DFT results

| Compound | Space group | System | Method | Remark | Result | experiment |
|---|---|---|---|---|---|---|
| 2H-WSe2 | P63/mmc | - | LDA | - | hole eff. mass (directional harmonic avg.) 0.673 m_0 | WSe2 (1H monolayer, P63/mmc): hole mass = 0.4 m_e (monolayer, doped, scanning SET compressibility) |
| K2Se | Fm-3m, cubic | lattice parameters set to K2Te values | LDA (VWN) | doubtful | hole eff. mass (directional harmonic avg.) 3.106 m_0 | - |
| O6Pb2ScTa | Pmm2, orthorhombic | - | PBEsol | doubtful | hole eff. mass (directional harmonic avg.) 0.698 m_0 | - |
| BInN2 | R3m, rhombohedral | - | TPSS | - | hole eff. mass (directional harmonic avg.) 0.269 m_0 | - |
| O5Ta2 | Pmm2, orthorhombic | - | mBJ | - | hole eff. mass (directional harmonic avg.) 2.117 m_0 | - |
| O6Pb2SnTi | P4mm, tetragonal | - | r2SCAN+rVV10 | - | hole eff. mass (directional harmonic avg.) 0.613 m_0; arithmetic mean of the Voigt and Reuss shear moduli 64.62 GPa; Young's modulus E in the Hill approximation 167.3 GPa; C11 288.1 GPa; C12 87.86 GPa | - |
| CdS2Se2Zn3 | Cmm2, orthorhombic | under biaxial strain of +1.6% in the (100) plane | PBE | - | hole eff. mass (directional harmonic avg.) 0.273 m_0; E(ε) − E(0) 3.798 meV per atom; avg. in-plane stress (+ = tension) 1.716 GPa | - |
| C6HfSi3Zr2 | P31m, trigonal | - | PBE | - | hole eff. mass (directional harmonic avg.) 0.388 m_0 | - |
| KLaO6Sn2 | P4/mmm, tetragonal | under biaxial strain of +1% in the (110) plane | PBEsol+SOC | doubtful | hole eff. mass (directional harmonic avg.) 1.722 m_0 | - |
| orthorhombic BaF2 | - | - | PBEsol | doubtful | hole eff. mass (directional harmonic avg.) 2.348 m_0 | - |
| LiNaTe | Pnma, orthorhombic | - | LAK | - | hole eff. mass (directional harmonic avg.) 0.555 m_0 | - |
| δ-B2H8Mg | - | under biaxial strain of +0.5% in the (100) plane | r2SCAN+D4 | - | hole eff. mass (directional harmonic avg.) 1.939 m_0; E(ε) − E(0) -0.001 meV per atom; avg. in-plane stress (+ = tension) 0.205 GPa | - |